Simulation summary

| Formula | Space group | Case | Method | Remark | Theoretical smallest direct gap [eV] | experiment |
|---|---|---|---|---|---|---|
| Sn2SSe | Pmn21, #31 | - | GW (G0W0@PBE) | - | 1.312 | - |
| W3ZrS4Se4 | P-6m2, #187 | - | GFN1-xTB (tight binding) | doubtful: it relaxed to a cell whose proportions differ from the given one's by over 8% | 0.339 | - |
| GaAl2As3 | P3m1 | +2% biaxial strain in the (11-20) plane | HSE06@PBE | - | 1.539 | - |
| BaPbSn2O6 | P4/mmm, #123 | - | HSE06@PBE | - | 3.594 | - |
| cristobalite-like germanium diselenide | I-42d, #122 | -2.4% uniaxial strain along [100] | DFT-LDA | - | 1.476 | unstrained GeSe2 (P21/c): band gap 2.5 eV (crystalline) |
| InAl2P3 | P3m1, #156 | -3.6% biaxial strain in the (0001) plane, other dimensions held | DFT (PBEsol) | - | 1.981 | - |
| mixed-valence perovskite CsAuI3 | - | - | PBE0@PBE | - | 1.735 | band gap 1.06 eV (powder, optical absorption edge) |
| 2H-YCuO2 | - | - | HSE06+D3(BJ)-ATM | - | 4.239 | - |